trigonal Fe7Co2 (P-3m1, trigonal); PBEsol; mean density of states in a window of roughly ±0.2 eV centred on EF: 0.642 states/eV per atom; spin polarization around the Fermi energy: 13.31 %; largest local magnetic moment (spin contribution): 2.539 μB; MAE (positive for easy axis): -0.002 meV atom⁻¹; MAE density (easy axis if positive): -0.027 MJ/m³; orbital magnetic moment of the most magnetic element: 0.048 μB
tetragonal YPt2Ge2 (P4/nmm, tetragonal), at 6 GPa; PBEsol; volume change: -4.406 %
hexagonal CaHgGe (P6_3mc, hexagonal); PET-MAD-S 1.6 (machine-learned potential); VRH shear modulus G: 28.60 GPa; VRH Young's modulus: 72.94 GPa; relative energy E_rel (reference: P63/mmc structure): -22.23 meV atom⁻¹; Poisson's ratio (Hill): 0.275; longitudinal sound speed in the polycrystalline material: 3.522 km s⁻¹; speed of sound (shear waves, polycrystal): 1.961 km s⁻¹
tetragonal WNi4Al3 (I4/mmm, tetragonal), -1% uniaxial strain along [001]; HSE06; calculated E_gap: 0.00 eV
weberite-type La3NbO7 (Pnma, orthorhombic), +1.2% biaxial strain in the (100) plane; r2SCAN; total energy per atom referenced to zero strain: 2.722 meV atom⁻¹; direction-averaged in-plane stress σip (positive for tension): 2.373 GPa
monoclinic VO2 (vanadium(IV) oxide) (P2_1/c, monoclinic); LDA; net magnetic moment μ: 0.33 μB per atom
monoclinic C6H8N2 (P2_1/c, monoclinic); rVV10; softest optical mode frequency at q = 0 (negative if unstable): 62.97 cm-1
monoclinic Pb3Zn4Se7 (Cm, monoclinic); HSE06; calculated E_gap: 1.63 eV
alpha-N (Pa-3), -3.6% uniaxial strain along [110]; TASK; calculated smallest direct gap: 8.474 eV [experiment: N2 (Pa-3): optical gap = 8.5 eV (film, 6 K, VUV absorption)]
Ba2Ni2Al (Immm); r2SCAN; formation energy from the elements: -0.10 eV per atom
hexagonal Gd3Pt2AuIn3 (P-62m, hexagonal), on the lattice of La3Pt2AuIn3; HSEsol; mean density of states in a window of roughly ±0.2 eV centred on EF: 0.484 states/eV per atom; spin polarization around the Fermi energy: -11.68 %; largest local magnetic moment (spin contribution): 7.195 μB
triclinic W2MoSe3STe2 (P1, triclinic), P1 order with 38% unlike pairs; HSE06+D3; volume: 21.5 Å3/atom
Ti6NiPt (Pm-3); PET-OMat-S (machine-learned potential); formation energy from the elements: -0.42 eV per atom
trigonal SnGe4C7 (P3m1, trigonal); PBEsol; mean density of states in a window of roughly ±0.4 eV centred on EF: 0.171 states/eV per atom
Rb2MnCl4 (I4/mmm); HSE06; largest local magnetic moment (spin contribution): 4.570 μB [experiment: ordered moment = 4.4 μB (tetragonal, for Mn, 4.2 K)]
orthorhombic VNi5 (Cmmm, orthorhombic), -3% uniaxial strain along [001]; r2SCAN; distance from Ni to its farthest first-shell neighbor: 2.543 Å; mean transverse normal strain: 1.194 %
rhombohedral Ba3Sn2GeF18 (R32, rhombohedral); r2SCAN; median optical transition energy E_med: 14.67 eV
HfPdP (P-62m); PBEsol; mean density of states in a window of roughly ±0.2 eV centred on EF: 0.552 states/eV per atom
cubic Ag2CaGe (Fm-3m, cubic); r2SCAN; theoretical density: 6.886 g cm⁻³; mean NN distance: 2.952 Å; unit-cell parameter a: 6.817 Å; mean bond length between the Ag site and its 8 nearest neighbours: 2.952 Å
C26H16S2 (P21/c); vdW-DF2 (remark: doubtful: it includes the strain energy of another functional's geometry); formation energy from the elements: -0.04 eV per atom
orthorhombic CsNaMgPb (Ama2, orthorhombic); PET-MAD-S 1.6 (machine-learned potential); softest optical mode frequency at q = 0 (negative if unstable): 28.10 cm-1
hexagonal Pt7Pd2 (P-62m, hexagonal); PBEsol; formation energy from the elements: 0.09 eV per atom
orthorhombic Ti6CrNi5 (Cmmm, orthorhombic); PBEsol; softest optical mode frequency at q = 0 (negative if unstable): 42.48 cm-1
tetragonal VPt5 (P4/mmm, tetragonal); PET-OMat-S (machine-learned potential); volume: 15.2 Å3/atom
cubic TiBiO3 (Pm-3m, cubic); SCAN; mean density of states in a window of roughly ±0.2 eV centred on EF: 0.468 states/eV per atom
monoclinic ZrPdSi3 (P2/m, monoclinic); PBEsol; mean density of states in a window of roughly ±0.2 eV centred on EF: 0.237 states/eV per atom; VRH shear modulus G: 67.39 GPa; VRH Young's modulus: 175.2 GPa; Poisson's ratio (Hill): 0.300; longitudinal sound speed in the polycrystalline material: 6.393 km s⁻¹; speed of sound (shear waves, polycrystal): 3.419 km s⁻¹
monoclinic GaB3NPAs2 (Cm, monoclinic); HSE06; onset of the high-absorption region (α ≥ 10/μm): 3.285 eV; reflectance at 589 nm: 28.16 %; refractive index at a wavelength of 589 nm: 3.259; imaginary part of the refractive index at 589 nm: 0.096; refractive index at a wavelength of 193 nm: 3.049; imaginary part of the refractive index at 193 nm: 2.912
tetragonal YScGa6 (P4/mmm, tetragonal); PBEsol; mean density of states in a window of roughly ±0.2 eV centred on EF: 0.395 states/eV per atom
Na4MgSi2Se6 (C2), -2% uniaxial strain along [100]; LAK (remark: doubtful); hole effective mass mh* harmonically averaged over directions: 1.474 m₀
orthorhombic Sr2CaSe3 (Cmcm, orthorhombic), +2.25% shear strain between [001] and [010]; HSEsol; calculated E_gap: 2.52 eV
trigonal Sn3Cl2Br4 (P-3m1, trigonal); LDA; onset of the high-absorption region (α ≥ 10/μm): 2.928 eV; reflectance at 589 nm: 22.36 %; refractive index at a wavelength of 589 nm: 2.793; imaginary part of the refractive index at 589 nm: 0.042; refractive index at a wavelength of 193 nm: 0.842; imaginary part of the refractive index at 193 nm: 1.805
L12 TiIr3 (Pm-3m, cubic); WC; mean density of states in a window of roughly ±0.2 eV centred on EF: 0.690 states/eV per atom; Fermi-surface average of vF: 4.811 10⁵ m/s